The (001) surface of InGaAlN3 in P21 (9.8 Å film) was studied in PBE, where its E_vac − E_VBM equals 6.13 eV.

Within HSE06, neutral antisite S on the Mo sublattice (S_{Mo}) in a sheet of MoS₂ (36 atoms/cell) is found to have an E_vac − E_VBM of 5.87 eV.

The (100) surface of Ag2GeS3 in Cmc21 (5.8 Å film) was studied in PBEsol, where its E_vac − E_VBM equals 5.69 eV.

A sheet of PTeAsSe2 in Cm (1 layer) was studied in PBE+D3(BJ) (remark: doubtful: the k-points may have missed a band edge, or a crossing of bands), where its E_vac − E_VBM equals 4.62 eV.

An atomically thin sheet of Cr₂ICl₂Br₃ was studied in r2SCAN (remark: doubtful), where its E_vac − E_VBM equals 6.83 eV.

Within r2SCAN, a sheet of SnGeS2Se2 (remark: doubtful) is found to have an E_vac − E_VBM of 6.47 eV.

Within optB86b-vdW, a sheet of WS2 is found to have an E_vac − E_VBM of 5.91 eV.

Within LDA, the (001) surface of Na3AsS4 in I-43m (17.5 Å film) is found to have an E_vac − E_VBM of 6.10 eV.

Within LDA, a (10-10) film of ZnTe (about 11 Å thick, with Se for the outermost Te) is found to have an E_vac − E_VBM of 5.70 eV.

An atomically thin sheet of In₃GaSe₃S in Pm, monoclinic (1 ML) was studied in PBE0@PBE (remark: doubtful), where its E_vac − E_VBM equals 6.74 eV.

Al₂NP(112̄0) surface in R3m, rhombohedral (3.4-Å-thick slab) was studied in PBE, where its E_vac − E_VBM equals 5.89 eV.

Within PBE+D3, the (11-20) surface of Ga5P2As3 in R3m (8.0 Å film) is found to have an E_vac − E_VBM of 5.01 eV.

Ga₆AsP₂Sb₃(101̄0) surface in P31m, trigonal (6.2-Å-thick slab) was studied in PBE, where its E_vac − E_VBM equals 5.03 eV.

CdSnAs₂(112̄0) surface in R3̄m, rhombohedral (4.0-Å-thick slab) was studied in PBEsol, where its E_vac − E_VBM equals 5.09 eV.

Within PBEsol, ordered Hf₀.₅Ti₀.₅O₂(010) surface in P2₁2₁2, orthorhombic (5.1-Å-thick slab) is found to have an E_vac − E_VBM of 6.77 eV.

ordered InP₀.₅As₀.₅(110) surface in I4̄2d, tetragonal (8.4-Å-thick slab) was studied in HSE06@PBE, where its E_vac − E_VBM equals 5.39 eV.

The (110) surface of chalcopyrite AgGaSe2 in I-42d (8.6 Å film) was studied in AM05, where its E_vac − E_VBM equals 5.63 eV.

GaAl₂AsSb₂(112̄0) surface in P3m1, trigonal (8.6-Å-thick slab) was studied in PBEsol, where its E_vac − E_VBM equals 4.92 eV.

In experiments on TiO2 (P42/mnm), the ionisation energy is 7.36 eV (single crystal, (001) face, photoelectron spectroscopy). The (001) surface of TiO2 in Pnma (4.5 Å film) was studied in TPSS, where its E_vac − E_VBM equals 6.37 eV.

Within r2SCAN, TiSiO₄(010) surface in Cmmm, orthorhombic (6.3-Å-thick slab) is found to have an E_vac − E_VBM of 8.06 eV.

Within PBE, ordered Mg₀.₅Zn₀.₅O(010) surface in C2/m, monoclinic (6.1-Å-thick slab) is found to have an E_vac − E_VBM of 4.96 eV.

Within r2SCAN+rVV10, a sheet of HfSSe in C2/m (3 layers) is found to have an E_vac − E_VBM of 6.17 eV.

Ga₂NP(112̄0) surface in P3m1, trigonal (3.5-Å-thick slab) was studied in r2SCAN, where its E_vac − E_VBM equals 5.69 eV.

PbSiC₂(112̄0) surface in P3m1, trigonal (5.1-Å-thick slab) was studied in LDA, where its E_vac − E_VBM equals 4.89 eV.